DFT results

Q: What does evGW0@r²SCAN give for BaZrF6 (Fm-3m) (on the lattice of SrZrF6)?
A: The computed band gap is 11.11 eV.

Task: estimate the HSE06 result for Au₃InSb₂ (I4/mmm) (+3.6% shear strain between [100] and [001]).
Answer: computed band gap 0.00 eV

Q: What does HSEsol give for ScIr₂NiB (P4/mmm)?
A: The computed band gap is 0.00 eV.

Q: What does TASK give for CuInSiS₄ (I-4)?
A: The computed band gap is 2.36 eV.

Q: What does LDA give for CaCd2ZnSe4 (R3m)?
A: The computed band gap is 0.67 eV.

Task: estimate the HSE12 result for Sc₃ZrO (Pm-3m) (on the lattice of Y3ZrO).
Answer: computed band gap 0.00 eV

Q: What does HSE06 give for LiZn₂GaS₄ (I-42m)?
A: The computed band gap is 3.71 eV.

Task: estimate the HSE06 result for Rb₂Na₂HfTe₄ (C222).
Answer: computed band gap 2.80 eV

Q: What does r²SCAN give for Z-phase TaCrN (+0.75% biaxial strain in the (001) plane)?
A: The computed band gap is 0.00 eV.

Task: estimate the EV93 result for InSbGeS₄ (R3m).
Answer: computed band gap 1.08 eV

Q: What does HSE06 give for TaZrC (P31m)?
A: The computed band gap is 0.00 eV.

Task: estimate the HSE06 result for delafossite CuGaO₂ (R-3m).
Answer: computed band gap 2.44 eV
Measurements on it find a band gap of 2.55 eV (powder, optical absorption).

Task: estimate the HSE06 result for ordered InP₀.₂As₀.₈ (I-4m2).
Answer: computed band gap 0.53 eV

Q: What does HSE06 give for CaLaNi₂Si₄ (Amm2) (at 6 GPa)?
A: The computed band gap is 0.00 eV.

Q: What does HSE06 give for W₂IrRh (Cmmm)?
A: The computed band gap is 0.00 eV.

Q: What does mBJ give for SrB2Te4 (Cccm)?
A: The computed band gap is 0.87 eV.